DFT results

manganese selenite (R-3) / r2SCAN+U / largest site-resolved magnetic moment: 4.21 μ_B / saturation magnetization: 0.00 T / E(lowest non-FM order) − E(FM): -61 meV per magnetic atom; vs experimental value: MnSeO3 (Pnma): ordered moment = 4.64 μB (for Mn, 2.6 K, neutron powder diffraction)
LiB<sub>3</sub>O<sub>4</sub>F<sub>2</sub> (P-4) / rev-vdW-DF2 / energy per unit area required to peel a layer from the bulk: 12.3 meV Å⁻²